Computed values

formula, space group, system, functional, remark, result, observed
(100)-oriented monoclinic La2Rh2In3 surface, No. 12, 4.7 Å slab, DFT-PBEsol, -, density of states within about 0.2 eV of the Fermi level 0.819 states/eV per atom, -
orthorhombic BaNiGe, No. 62, "Sb_Ge, substitution level 1/8", DFT-r2SCAN, -, density of states within about 0.4 eV of the Fermi level 0.551 states/eV per atom, -
tetragonal LaRuIrP2, No. 129, "H_i^0, supercell size: 30 atoms", DFT-r2SCAN, -, largest shift of a host atom 0.078 Å, -
Sn5Si2Ge7, R3m, "neutral Ge vacancy (site 2 of 7), 42-atom cell", HSE12s, doubtful: a label or description may not fit the structure that was computed, density of states within about 0.4 eV of the Fermi level 0.166 states/eV per atom, -
tetragonal ZnV2O4, -, -, LDA+U, -, density of states within about 0.4 eV of the Fermi level 0.413 states/eV per atom; largest spin moment on one atom 1.745 μB, "ordered moment = 0.65 μB (for V, 1.8 K, neutron powder diffraction)"
AgCd2TlS4, I-42m, -, DFT-HSE06, doubtful, computed widest gap near the Fermi level 1.165 eV, -
Au3InSb2, I4/mmm, "(110) surface, 8.4 Å film", DFT-PBEsol, doubtful, density of states within about 0.2 eV of the Fermi level 0.422 states/eV per atom, -
(11-20)-oriented rhombohedral Mn2Fe2Co surface, No. 160, 6.1 Å slab, DFT-PBEsol, doubtful, surface energy 3.12 J/m², -
Au2Cu3In, P-62m, -, DFT-HSE06, doubtful: it includes the strain energy of another functional's geometry, formation energy -0.06 eV per atom, -
orthorhombic Ta5WMo6, No. 71, "O_i^0, 24-atom cell, μ_i = μ_i(pure element)", GAM, doubtful: it includes the strain energy of another functional's geometry, formation energy 0.11 eV, -
(100)-oriented monoclinic Mg2V3O8 surface, No. 12, 9.8 Å slab, DFT-r2SCAN, -, mean distance to the nearest neighbour 1.875 Å; distance between the film's outermost nuclei 8.215 Å; shortest distance between two atoms 1.832 Å, -
monoclinic V5S8, No. 12, "Ag_V (site 3 of 3), substitution level 1/10", DFT-r2SCAN, -, lattice constant a 11.13 Å; lattice constant b 6.880 Å; lattice constant c 8.028 Å; mean distance from the doped site to its 6 nearest neighbours 2.565 Å; change in volume per atom 3.120 %, -